In the lab, Bi2Se2Te (rhombohedral tetradymite-type, R-3m) at ambient pressure shows a highest zone-centre phonon of 159 cm⁻¹ (300 K, polarised micro-Raman). Within rev-vdW-DF2, skippenite (Bi2Se2Te) in R-3m (at 6 GPa) (remark: without LO-TO splitting) is found to have a highest phonon wavenumber at q = 0 (without LO–TO splitting) of 182 1/cm.